Simulation summary

1. LiHgN (space group F-43m): B3LYP (remark: doubtful: the k-mesh, or the interpolation on it, may be too coarse) calculated smallest direct gap 0.407 eV
2. cubic potassium metatantalate, under 20 GPa pressure: PBEsol (remark: doubtful) mean lattice thermal conductivity at 300 K 16.62 W/(m K), mean lattice thermal conductivity at 300 K with a single isotope of each element 16.68 W/(m K); vs experiment: KTaO3 (Pm-3m) at ambient pressure: thermal conductivity 13.4 W/(m K) (300 K, 3-omega)
3. IrPtAl$_{2}$ (space group P4/mmm, tetragonal): PET-OMat-S (machine-learned potential) bulk modulus 200 GPa
4. ordered Ga$_{0.5}$Al$_{0.5}$N (space group R3m, rhombohedral), -0.5% uniaxial deformation along [1$\bar{1}$00]: HSE06@PBE calculated band gap 4.00 eV